{"formula": "lithium hexaboride", "sg": "#221", "xc": "DFT-r2SCAN", "total magnetic moment per atom [μ_B/atom]": 0.0}
{"formula": "Na2Si7As6", "sg": "C2/m", "xc": "r²SCAN+rVV10, for its lowest face", "surface energy [J/m²]": 0.31, "ionization potential of the surface [eV]": 4.96}
{"formula": "AlGa7In2As10", "sg": "#1", "xc": "DFT-HSE06", "theoretical E_g [eV]": 1.3}
{"formula": "W2B3", "sg": "#62", "xc": "DFT-r2SCAN", "ΔH_f [eV per atom]": -0.4}
{"formula": "Ir2Hf7Te2", "sg": "#44", "xc": "DFT-r2SCAN", "volume per atom [Å³ per atom]": 22}
{"formula": "Mo6Ta6Mg4Ge2C9", "sg": "#12", "xc": "r²SCAN-L", "mass density [g/cm3]": 9.08}
{"formula": "Re2Mo3Ba3Rb2O20", "sg": "#88", "xc": "DFT-r2SCAN", "volume per atom [Å³ per atom]": 17}
{"formula": "GaAlO3", "sg": "P2/c", "expt.": "GaAlO3 (alloy, R-3c): band gap = 6.45 eV (film, XPS energy-loss onset)", "xc": "DFT-HSE06", "theoretical E_g [eV]": 5.9}
{"formula": "(10-2)-oriented Cu3B2O6 surface", "sg": "#2", "xc": "r²SCAN+U+rVV10", "surface formation energy [J/m²]": 0.4}
{"formula": "CuTcO4", "sg": "P-3", "xc": "r²SCAN+U+rVV10", "theoretical direct band gap [eV]": 2.01}
{"formula": "(110)-oriented Heusler Pd2LiSi surface", "xc": "DFT-r2SCAN", "E_vac − E_F [eV]": 4.1}
{"formula": "CaPd2O5", "sg": "P-1", "xc": "DFT-r2SCAN", "theoretical direct band gap [eV]": 1.45}
{"formula": "chalcopyrite CuBS2", "expt.": "optical gap = 3.61 eV (at an unstated temperature, by diffuse reflectance, on a powder)", "xc": "HSE06+D3", "theoretical E_g [eV]": 2.6}
{"formula": "Pd4Ni5", "sg": "#12", "xc": "DFT-r2SCAN", "total magnetic moment per atom [μ_B/atom]": 0.6}
{"formula": "Ir2Rh2Si3Sb", "sg": "#14", "xc": "DFT-r2SCAN", "ΔH_f [eV per atom]": -0.7}
{"formula": "Hf3Y2CsN6", "sg": "#164", "xc": "DFT-r2SCAN", "volume per atom [Å³ per atom]": 14}
{"formula": "Sr3PBr3", "sg": "I4132", "xc": "r²SCAN+rVV10", "mass density [g/cm3]": 3.74, "decomposition energy ΔE_d (compound minus competing phases) [meV per atom]": -4, "E_coh [eV per atom]": 4.06}
{"formula": "Nb12KC8Se8", "sg": "#156", "xc": "DFT-r2SCAN", "volume per atom [Å³ per atom]": 18}
{"formula": "Bi3O4F", "sg": "#197", "xc": "DFT-r2SCAN", "remark": "with most of the surface rearranged", "surface energy weighted by Wulff facet area fractions [J/m²]": 0.51, "Wulff shape flatness": 1, "elongation of the Wulff shape": 1, "particle sphericity from the Wulff construction": 0.95, "formation energy E_f of 5 nm NPs [eV per atom]": -1.460}
{"formula": "HfSc3N", "sg": "#166", "xc": "DFT-r2SCAN", "mass density [g/cm3]": 5.75, "decomposition energy ΔE_d (compound minus competing phases) [meV per atom]": 23, "E_coh [eV per atom]": 5.51, "electronic density of states at the Fermi level N(E_F) [per eV per atom]": 0.62}
{"formula": "Al22Zn7O40", "sg": "#1", "xc": "DFT-r2SCAN", "mass density [g/cm3]": 4.33, "decomposition energy ΔE_d (compound minus competing phases) [meV per atom]": 28, "E_coh [eV per atom]": 5.93}
{"formula": "(10-11)-oriented BiSc3B4O12 surface", "sg": "#146", "xc": "DFT-r2SCAN", "surface formation energy [J/m²]": 0.9}
{"formula": "ScK3As2", "sg": "#72", "xc": "DFT-HSE06", "theoretical E_g [eV]": 1.5}
{"formula": "CaZnWO5", "sg": "C2/m", "xc": "DFT-HSE06", "theoretical E_g [eV]": 4.6}